[PBE+U] InCr₂SbO₈ in C2/c: lattice constant a = 10.19 Å, lattice constant b = 9.696 Å, lattice constant c = 7.135 Å, β of the conventional cell = 132.4 °
[SevenNet-0 (machine-learned potential)] NiHI in P6₃/mmc (remark: doubtful: it relaxed to a cell whose proportions differ from the given one's by over 8%): lowest optical phonon at the zone centre (negative if imaginary) = -356.3 cm⁻¹
[RPBE+U] La₂ScAlO₆ in P4/mmm, pressurized to 3 GPa: calculated smallest direct gap = 3.005 eV
[DFT-r2SCAN] Pb2ZrNbO6 in R3m: volume = 14.1 Å³ per atom
[DFT (LDA)] B₂NP in P6̄m2: volume = 11.8 Å³ per atom
[HSE06@PBE] Y₃C₂Br in P3̄m1: calculated band gap = 0.85 eV
[DFT-PBEsol] Sc₄HgPb in P6̄m2, keeping the Sc₄ZnPb lattice: density of states within about 0.2 eV of the Fermi level = 1.412 states/eV per atom
[DFT-PBE] monoclinic CoGe in C2/m, (001) plane strained biaxially by -1.6%: density of states within about 0.2 eV of the Fermi level = 0.533 states/eV per atom
[PET-OMat-S+D3(BJ) (machine-learned potential)] Cu2InGaO4 in Pnnm, +1% biaxial strain in the (100) plane: energy relative to the unstrained cell = 2.403 meV/atom, mean in-plane stress, positive in tension = 2.979 GPa
[DFT-r2SCAN] layered perovskite Sr₂VO₄: net magnetic moment = 0.14 μB per atom
[MACE-MPA-0 (machine-learned potential)] MoHfP₂ in P3̄m1: volume = 15.7 Å³ per atom
[DFT-r2SCAN] OsPAs in Pmn2₁ (remark: doubtful): mean electronic relative permittivity = 17.37, long-wavelength refractive index (mean over directions) = 4.168
[MEAM (force field)] zinc-blende AlN, (111) biaxial strain, ε_∥ = +2%, ε_⊥ = 0 (remark: without LO-TO splitting): highest zone-center phonon frequency = 743 cm⁻¹ [experiment: AlN (F-43m): highest zone-centre phonon = 646 cm⁻¹ (film, infrared spectroscopic ellipsometry)]
[DFT (LDA)] Ga₂InAlSb₄ in P3m1: calculated band gap = 0.00 eV
[PET-OMat-S (machine-learned potential)] ordered In₀.₇₅Ga₀.₂₅As in P4̄3m: formation energy = -0.25 eV per atom
[DFT-HSE06] MgBa₂TeO₆ in Fm3̄m: calculated band gap = 3.94 eV